Calculations on elemental nitrogen (N) (R3̄c, #167) ([11̄00]–[112̄0] shear strain: +3.6%) with DD-RSH-CAM yield a calculated smallest direct gap of 14.97 eV. In experiments on N2 (Pa-3), the optical gap is 8.5 eV (film, 6 K, VUV absorption).

Calculations on Cu2C2N2SeO (P3m1) with r²SCAN50 yield a calculated smallest direct gap of 3.554 eV.

Calculations on C₁₆H₂Br₂F₁₀N₄ (P1̄, #2) (at 4 GPa) with HSE06+D3 yield a calculated smallest direct gap of 2.627 eV and a hole conductivity effective mass (directional harmonic mean) of 1.982 mₑ.

Calculations on CrAl (Fd-3m) (-1.5% biaxial strain in the (110) plane) with HISS yield a calculated smallest direct gap of 2.100 eV and a maximum site-projected spin moment of 3.260 μB.

With M06-SX, we obtain for InBiSb₂O₈ (I4̄, #82) a calculated smallest direct gap of 4.070 eV.

With HSE06, we obtain for Ca₂HgO₂I₂ (C2/m, #12) a calculated smallest direct gap of 3.702 eV.

With RS-DDH, we obtain for Ag3TlZrS4 (P-43m) (on the lattice of Ag3TlTiS4) a calculated smallest direct gap of 3.716 eV.

Calculations on C₇H₃ClN₂O₂ (P1̄, #2) (-0.8% strain applied along the [010] axis) with DD-RSH-CAM yield a calculated smallest direct gap of 5.830 eV.

With HSE06, we obtain for orthorhombic barium silicide (Pnma, #62) a calculated smallest direct gap of 1.383 eV. Experimentally, BaSi2 (Pnma) has a smallest direct gap of 1.39 eV (film, 500 nm, 295 K, direct absorption edge from photocurrent spectrum).

With TASK, we obtain for iodotrifluoromethane (CIF₃) (Cmc2₁, #36) ((010)-plane biaxial strain: +1.5%) a calculated smallest direct gap of 4.592 eV.

With PBE0, we obtain for Na₆AsPS₈ (Pm, #6) (uniaxially strained by +2% along [001], zero transverse strain) a calculated smallest direct gap of 4.131 eV.

With SCAN0, we obtain for Bi₂YS₄Cl (C2/m, #12) (at 1.5 GPa) a calculated smallest direct gap of 3.634 eV.

Calculations on hexagonal La2O3 (P-3m1) (+3% shear strain between [1-100] and [0001]) with TASK yield a calculated smallest direct gap of 5.385 eV. In experiments on La2O3 (C-form, Ia-3), the optical gap is 5.6 eV (film, onset of strong absorption, UV absorption edge).

With HSE06+D3, we obtain for C6Al2Cl10N2S4 (P-1) (-2% uniaxial strain along [001]) a calculated smallest direct gap of 1.491 eV.

With HSE06, we obtain for caesium lead bromide (CsPbBr₃) (I4/mcm, #140) a calculated smallest direct gap of 2.536 eV and a relative energy E_rel (reference: Pnma structure) of 0.60 meV per atom.

With ωB97X, we obtain for krypton (Kr) (P6₃/mmc, #194) (-1% strain applied along the [11̄00] axis) a calculated smallest direct gap of 12.92 eV. Experiment gives unstrained Kr (solid, Fm-3m) a band gap of 11.7 eV (20 K, optical absorption).